According to BLYP, Co₃Si(100) in Cmcm, No. 63 (9.3-Å-thick slab) has a net magnetization of 0.77 μB per atom. At the rVV10 level, AcSbOSe2 in P4/nmm shows a formation energy per atom of -1.74 eV per atom. At the r2SCAN level, a Pt(Pd) center in pyrite-type palladium pernitride in Pa3̄, No. 205 (1/16 substitution) (remark: doubtful) shows a substitutional energy of 0.55 eV. According to WC, Al₂MoO₆(001) in P4₂/mnm, No. 136 (8.6-Å-thick slab) has an E_vac − E_CBM of 3.59 eV. According to SOGGA, RbSc5Te4Se4 in Cm (remark: doubtful: it includes the strain energy of another functional's geometry) has a formation energy per atom of -1.41 eV per atom. At the PBEsol level, Nb substituting for Si in orthorhombic MgSiN2 in Pna21 (1 in 8) shows a net spin magnetisation per cell of 1 Bohr magnetons. At the r2SCAN0 level, a Te(Sn) center in ilmenite-type zinc metastannate (1/8 substitution) shows a computed max. energy gap near EF of 2.918 eV and a computed gap between the highest occupied and lowest unoccupied levels of 2.918 eV. As measured, undoped ZnSnO3 (R-3) has an optical gap of 3.7 eV (at an unstated temperature, by optical absorption). At the PBEsol level, AgCo₂GaF₈ in Cmmm, No. 65 (remark: not the ground state; doubtful) shows a computed max. energy gap near EF of 0.317 eV. According to r2SCAN, Sr₃Co₂O₄Cl₂(101) in I4/mmm, No. 139 (3.8-Å-thick slab) has a density of states within about 0.2 eV of the Fermi energy of 0.265 states/eV per atom, a spin polarisation near the Fermi level of -100 % and a largest atomic spin magnetic moment of 2.418 Bohr magnetons. At the HLE17 level, a (100)-oriented film of NiAl₂ (thickness ≈ 8 Å, indexed as {100} in the underlying tetragonal cell) shows a WF of 5.10 eV. According to LDA, Al substituting for Zn (site 2 of 3) in CaMg2Zn9 in C2/m (1 in 27) has a density of states within about 0.4 eV of the Fermi energy of 0.280 states/eV per atom. At the LDA level, TiWO₃(100) in C2/m, No. 12 (10.4-Å-thick slab) (remark: doubtful: it includes the strain energy of another functional's geometry) shows a surface energy per unit area of 1.64 J/m². According to PBEsol, a Ge(Bi) center in Pd₆BBi₂ in Fm3̄m, No. 225 (1/8 substitution) (remark: doubtful) has a substitutional energy of 0.05 eV. At the r2SCAN+rVV10 level, a V(Se)⁰ center (site 2 of 5) in TaW₃Se₅Te₃ in P3m1, No. 156 (48-atom cell, μi = μi(pure element)) shows a defect formation energy of 3.83 eV. According to TPSS, a V(Al)⁰ center in AlB₂As₃ in P3m1, No. 156 (54-atom cell, μi = μi(pure element)) (remark: doubtful: it includes the strain energy of another functional's geometry) has a defect formation energy of 0.47 eV. At the HSE06 level, a Cl(O) center (site 8 of 9) in aluminium oxide (Al₂O₃) in Pm, No. 6 (1/18 substitution) (remark: doubtful: it includes the strain energy of another functional's geometry) shows a substitutional energy of 5.40 eV.